Calculations on S1 Sr3 Te2 (#164) with evGW0@r2SCAN yield a calculated smallest direct gap of 3.949 eV.

Calculations on 3R-copper gallium oxide (under biaxial strain of +0.5% in the (10-10) plane) with r2SCAN50 yield a calculated smallest direct gap of 7.606 eV. Measurements on unstrained CuGaO2 (Pna21) find a band gap of 1.47 eV (powder, diffuse reflectance absorption edge).

With HSE06, we obtain for PbHg4S5 (Imm2) a calculated smallest direct gap of 1.592 eV.

Calculations on In4S2Te3Se (P1) with WC yield a calculated smallest direct gap of 0.904 eV.

Calculations on InNbO4 (indium niobate) (#30) ((001) plane strained biaxially by +2.4%, remaining dimensions unchanged) with DD-r2SCANH yield a calculated smallest direct gap of 5.381 eV.

With optPBE-vdW, we obtain for Bi1 O4 Rb2 Sb1 (#5) (uniaxial strain ∥ [100]: +3%) a calculated smallest direct gap of 1.984 eV.

With r2SCAN+SOC, we obtain for ordered TlCd0.5Zn0.5F3 (#123) ((001) plane strained biaxially by +2.4%, remaining dimensions unchanged) a calculated smallest direct gap of 4.142 eV.

Calculations on Ge1 O4 Ti1 (#119) (under biaxial strain of +2% in the (001) plane) with HSE06 yield a calculated smallest direct gap of 4.225 eV.

With AM05, we obtain for Fr2 Ga2 O1 Sb2 (#12) a calculated smallest direct gap of 0.434 eV.

Calculations on Bi1 O3 Y1 (#148) with SG4 yield a calculated smallest direct gap of 2.618 eV. When Bi1 O3 Y1 (defective fluorite-type cubic, Fm-3m) is measured, the smallest direct gap is 3.6 eV (film, spectroscopic ellipsometry and optical transmission).

With HSE06, we obtain for ordered Al2CS0.5Se0.5 (#82) a calculated smallest direct gap of 2.295 eV and a hole mass (harmonic mean over directions) of 0.449 m_e.

Calculations on Ag2Ga2STe3 (C2) (at 1.5 GPa) with r2SCAN yield a calculated smallest direct gap of 1.016 eV.